We ran r2SCAN on Co4RuAl3 (P4mm) (remark: doubtful) and found that its average volume per atom is 12.3 Å³/atom. When SnNbPt2Se8 (P2/m) is calculated with r²SCAN+rVV10, the average volume per atom is 23.5 Å³/atom. We ran r2SCAN on Mg2SnSiN4 (I-42m) (uniaxially strained by -0.5% along [001]) and found that its average volume per atom is 12.0 Å³/atom. When Ge2SnS3 (P-3m1) is calculated with PBEsol, the average volume per atom is 20.5 Å³/atom. We ran PBEsol on ZnMg4SeTe4 (Imm2) and found that its average volume per atom is 30.7 Å³/atom. When K4TlInCl6 (C2/m) is calculated with r2SCAN, the average volume per atom is 31.8 Å³/atom. When KLu2NbO6 (P2_1/c) is calculated with PBEsol, the average volume per atom is 13.7 Å³/atom. When RuCoAg2Al6 (P3m1) is calculated with HSEsol+SOC, the average volume per atom is 15.5 Å³/atom. When Co7AgNi2 (P3m1) is calculated with MACE-MPA-0 (machine-learned potential), the average volume per atom is 11.7 Å³/atom. When Ni5In2Sn (I4/mmm) is calculated with PBEsol, the average volume per atom is 13.8 Å³/atom. When CuAuLi8 (I4_1/a) (+0.5% biaxial strain parallel to (001)) is calculated with optPBE-vdW, the average volume per atom is 16.2 Å³/atom. When ZrIrCo (Imma) (-1.5% biaxial strain in the (010) plane) is calculated with r2SCAN, the average volume per atom is 14.8 Å³/atom. When HfFeNiSi2 (Cccm) is calculated with SevenNet-l3i5 (machine-learned potential), the average volume per atom is 13.7 Å³/atom. When SrMg2Ni (Cmcm) is calculated with r2SCAN, the average volume per atom is 24.2 Å³/atom. We ran PET-OMat-S (machine-learned potential) on La2Pd2Al (Fdd2) and found that its average volume per atom is 23.6 Å³/atom. We ran HSE06 on Cs5AuO2Te (P4/mmm) (uniaxially strained by -1.5% along [001]) and found that its average volume per atom is 39.2 Å³/atom. When BaPtIrSi2 (I-4m2) is calculated with PBEsol, the average volume per atom is 20.3 Å³/atom. When Co2Ni2Cu3 (Imm2) (uniaxially strained by -1.5% along [001]) is calculated with PBEsol, the average volume per atom is 10.7 Å³/atom. When ZnHg4Se2Te3 (C2/m) is calculated with SevenNet-0 (machine-learned potential), the average volume per atom is 26.7 Å³/atom. When Nb5MnIr4 (P4/mmm) is calculated with HSE06, the average volume per atom is 15.4 Å³/atom. We ran PBEsol on NbCo2 (P6_3/mmc) (uniaxially strained by -1% along [0001]) and found that its average volume per atom is 12.2 Å³/atom. In experiments on unstrained NbCo2 (Fd-3m), the volume is 12.95 Å³/atom (diffraction). When CSe2 (carbon diselenide) (Pnma) (P = 8 GPa) is calculated with rVV10, the average volume per atom is 20.4 Å³/atom. We ran PET-MAD-S 1.6+D3(BJ) (machine-learned potential) on ScAg2BiS4 (P2/m) and found that its average volume per atom is 20.5 Å³/atom. We ran r2SCAN on SrBiF6 (R-3m) (P = 8 GPa) and found that its average volume per atom is 13.5 Å³/atom. We ran SCAN on Ca2SbI (P3m1) and found that its average volume per atom is 39.0 Å³/atom. We ran r2SCAN on Y4Si5Ge (C2/m) and found that its average volume per atom is 20.3 Å³/atom. When Kr (krypton) (Fm-3m) is calculated with r²SCAN+rVV10, the average volume per atom is 43.1 Å³/atom. When Li2HgSiS2Se2 (Fmm2) is calculated with revTPSS, the average volume per atom is 22.5 Å³/atom. When Au3Si (Pm-3m) is calculated with r2SCAN, the average volume per atom is 17.1 Å³/atom. When BaSrIn2 (R3m) is calculated with PBEsol, the average volume per atom is 37.1 Å³/atom. When La9Fe2Sn3 (P-3m1) is calculated with PBEsol, the average volume per atom is 28.6 Å³/atom. When Pb3HgS2Se2 (R3m) is calculated with r2SCAN, the average volume per atom is 34.2 Å³/atom.